First-principles data

DFT (PBEsol) predicts that Fe₂LaSrO₆ [P4/mmm] (no spin) has a volume of 11 Å³/atom.
DFT (PBEsol) predicts that TaNbCSi [R3m] (at 2.5 GPa) has a volume of 14 Å³/atom.
r2SCAN meta-GGA predicts that Sc₃GaO₆ [R3] (-0.5% biaxial strain in the (0001) plane) has a volume of 11 Å³/atom.
DFT (PBEsol) gives Ge3Si3N8 [R3] (-1.2% uniaxial strain along [0001]) a volume of 10 Å³/atom.
PET-OMat-S (machine-learned potential) predicts that Ti₃C₂F [P4̄m2] has a volume of 12 Å³/atom.
DFT (PBE) gives SrCu2O2 [I41/amd] (+1.6% biaxial strain in the (001) plane) a volume of 16 Å³/atom.
PET-OMat-S (machine-learned potential) gives WGeSi2O8 [C2/m] a volume of 9 Å³/atom.
MACE-MPA-0 (machine-learned potential) gives FeB [Cmcm] a volume of 8 Å³/atom. In the lab, FeB (Pnma) shows a volume of 8.23 Å³/atom (300 K, diffraction).
PET-OMat-S (machine-learned potential) predicts that HfO₂ [Pa3̄] (at 3 GPa) has a volume of 11 Å³/atom. In experiments on HfO2 (P21/c) at ambient pressure, the volume is 11.53 Å³/atom (diffraction).
DFT-LDA predicts that MnSe [P6₃/mmc] has a volume of 15 Å³/atom. Experiment gives MnSe (P63mc) a volume of 24.70 Å³/atom (diffraction).
DFT (PBE) gives La4N2O3 [P-6m2] a volume of 18 Å³/atom.
PET-OMat-S (machine-learned potential) gives Ti₂N₂O [Cc] a volume of 11 Å³/atom.
GFN1-xTB (tight binding) predicts that rocksalt AgCl has a volume of 22 Å³/atom. In the lab, it shows a volume of 21.33 Å³/atom (diffraction).
PET-OMat-S (machine-learned potential) gives FeNbSb half-Heusler a volume of 18 Å³/atom.
DFT (PBEsol) gives TiHf [Pmm2] a volume of 19 Å³/atom.
MACE-MPA-0 (machine-learned potential) gives Al₃TiO₆ [R3] a volume of 9 Å³/atom.
DFT (PBEsol) gives gamma-FeNaO₂ a volume of 14 Å³/atom. Experiment gives FeNaO2 (Pna21) a volume of 13.60 Å³/atom (diffraction).
r2SCAN+rVV10 gives GeSSe [P3m1] a volume of 21 Å³/atom.
GFN1-xTB (tight binding) predicts that AlGa₅N₆ [R3] (-1.6% biaxial strain in the (0001) plane) has a volume of 13 Å³/atom.
SevenNet-0 (machine-learned potential) gives TaSbO₅ [I4mm] (at 9 GPa) a volume of 17 Å³/atom.
DFT (PBEsol) predicts that Ni6Ag2BiSb [Pmm2] has a volume of 15 Å³/atom.
MACE-MPA-0 (machine-learned potential) gives Al₂InP₃ [Pmm2] (+3% uniaxial strain along [010]) a volume of 23 Å³/atom.
PET-OMAD-S (machine-learned potential) predicts that Mg₂GeO₂Se₂ [Cm] has a volume of 20 Å³/atom.
DFT-LDA predicts that Sn₄S₅Se₃ [Cm] (-4.5% biaxial strain in the (100) plane) has a volume of 22 Å³/atom.
PET-MAD-S 1.6 (machine-learned potential) predicts that Si₂GeSn [Pmm2] has a volume of 24 Å³/atom.
BLYP predicts that Mn₂CaSb₂ [P3̄m1] (-0.8% biaxial strain in the (0001) plane) has a volume of 27 Å³/atom.
PET-MAD-S 1.6 (machine-learned potential) predicts that In₂Pt₁₀CS [Pmmm] (at 1.5 GPa) (remark: doubtful: it relaxed to a cell whose proportions differ from the given one's by over 8%) has a volume of 15 Å³/atom.
DFT (PBE) gives NbBiLi₂O₆ [R3̄] (at 2 GPa) a volume of 11 Å³/atom.
revPBE predicts that CdCu3O4 [Pm-3m] has a volume of 11 Å³/atom.
PET-OMat-S (machine-learned potential) gives SnMn₃N [R3̄m] (at 4 GPa) (remark: doubtful) a volume of 12 Å³/atom.
r2SCAN meta-GGA gives TaSbSe₅ [I4mm] a volume of 47 Å³/atom.
DFT-LDA gives In₂Lu₃As₅ [C2/m] a volume of 22 Å³/atom.